Simulation summary

crystal & space group & case & method & remark & result & experiment \\
\hline
rhombohedral Ba$_{6}$BiSc(BO$_{3}$)$_{6}$ & R-3, no. 148 & - & r²SCAN+rVV10 & - & mean atomic volume 14.1 A^3/atom & - \\
orthorhombic KBa$_{5}$SiAsO$_{2}$ & Pmn2$_{1}$, no. 31 & - & r²SCAN+rVV10 & - & mean atomic volume 29.6 A^3/atom & - \\
ScWCN & P63mc & - & r2SCAN meta-GGA & - & shear modulus 212 GPa; Young's modulus of elasticity 514 GPa & - \\
pseudobrookite-type Sc$_{2}$TiO$_{5}$ & - & - & r2SCAN meta-GGA & - & formation energy from the elements -3.67 eV atom⁻¹ & - \\
orthorhombic BaCu$_{2}$SnSeS$_{3}$ & Ama2, no. 40 & - & r2SCAN meta-GGA & - & calculated density 4.82 g/cm^3; E$_{compound}$ − E$_{competing}$ phases 3 meV/atom; cohesive energy (E$_{coh}$) 4.00 eV atom⁻¹ & - \\
tetragonal Sc$_{2}$IF$_{5}$ & P4/mmm, no. 123 & - & r2SCAN meta-GGA & - & calculated density 3.26 g/cm^3; E$_{compound}$ − E$_{competing}$ phases 39 meV/atom; cohesive energy (E$_{coh}$) 5.46 eV atom⁻¹ & - \\
tetragonal NbNi$_{4}$IrCuTe$_{2}$ & I-4m2, no. 119 & - & r2SCAN meta-GGA & - & magnetization M 0.00 μB/atom & - \\
tetragonal Zr$_{3}$As & P4$_{2}$/n, no. 86 & (231) surface & r2SCAN meta-GGA & - & specific surface energy 1.78 J m-2 & - \\
(As4S5)(S8)3 & P1 & - & HSE06 hybrid DFT & - & computed E$_{g}$^dir 3.31 eV & - \\
monoclinic GeTeSe & Cc, no. 9 & elements: metals & r²SCAN+rVV10 & - & formation energy of the most stable exchange antisite pair 2.06 eV & - \\
tetragonal BaLaTh$_{2}$Sb$_{3}$Te & P4/mmm, no. 123 & - & r2SCAN meta-GGA & - & bulk modulus K 59 GPa & - \\
C49 titanium disilicide & Cmcm, no. 63 & (021) surface, slab: large & BEEF-vdW, on RPBE's structures & - & ΔE$_{ads}$ of Cl* (DFT, BEEF-vdW) -1.39 eV; BEEF-vdW adsorption energy of OH -1.18 eV; BEEF-vdW adsorption energy difference E$_{ads}$(Cl) − E$_{ads}$(OH) -0.21 eV & - \\
orthorhombic Ca$_{2}$CrO$_{4}$ & Pbam, no. 55 & - & HSE06 hybrid DFT & - & computed band gap E$_{g}$ 2.23 eV & - \\
monoclinic LiHf$_{2}$N$_{3}$ & C2/m, no. 12 & neutral missing N atom & r2SCAN meta-GGA & - & total magnetic moment change ΔM upon vacancy formation 0.00 μ_B & - \\
tetragonal BaCd$_{18}$Zn$_{17}$Se$_{36}$ & I-4, no. 82 & - & HSEsol & - & magnetization M 0.00 μB/atom & - \\
orthorhombic AgMg$_{3}$GaTe$_{5}$ & C222, no. 21 & - & r²SCAN+rVV10 & - & mean atomic volume 32.1 A^3/atom & - \\
tetragonal La$_{3}$Nb$_{2}$N$_{6}$ & I4/mmm, no. 139 & no spin & r2SCAN meta-GGA & - & mean atomic volume 15.2 A^3/atom & La3Nb2N6 (I4/mmm): volume 15.17 Å³/atom (155 K, diffraction) \\
trigonal Na$_{2}$Hf$_{5}$Ti$_{2}$N$_{8}$ & P-3m1, no. 164 & - & a learned potential, on a structure that the potential relaxed and DFT didn't & - & volume after relaxation with a machine-learning interatomic potential instead of DFT 12.41 A^3/atom; formation energy from a machine-learning potential on its own relaxed structure without DFT relaxation -1.590 eV atom⁻¹; ML-potential decomposition energy (negative if stable, structure relaxed by the potential and not by DFT) 63 meV/atom & - \\
Ni7Nb16VO48 & C2 & - & r²SCAN+U & the magnetic order is undecided & site magnetic moment (max.) 2.09 μ_B; μ$_{0M}$ 0.16 T; energy of the lowest non-ferromagnetic order relative to the ferromagnetic state -2 meV per magnetic atom & - \\
rhombohedral Y$_{3}$BiO$_{6}$ & R-3, no. 148 & - & HSEsol & - & computed band gap E$_{g}$ 3.74 eV & - \\
triclinic MgZnGa$_{2}$Al$_{2}$Te$_{2}$Se$_{6}$ & P1, no. 1 & - & the study of doping limits (r²SCAN+rVV10, against HSE06's band edges) & - & p-type doping limit relative to the valence band maximum 0.98 eV; n-type Fermi-level pinning position below the conduction band edge 0.93 eV; min(n-type doping limit below CBM, p-type doping limit above VBM) 0.93 eV & - \\
rhombohedral CaAg$_{3}$HfTa$_{3}$O$_{12}$ & R3c, no. 161 & - & r2SCAN meta-GGA & - & formation energy from the elements -2.60 eV atom⁻¹ & - \\
β-vanadium pentoxide & - & - & r²SCAN+rVV10 & - & calculated density 3.87 g/cm^3; E$_{compound}$ − E$_{competing}$ phases 16 meV/atom; cohesive energy (E$_{coh}$) 5.94 eV atom⁻¹ & V2O5 (Pmmn): cohesive energy 5.56 eV per atom; V2O5 (rhombic, Pmmn): density 3.357 g/cm³ (291 K) \\
rhombohedral Ba$_{3}$BeO$_{4}$ & R-3c, no. 167 & - & SCAN & - & formation energy from the elements -2.89 eV atom⁻¹ & - \\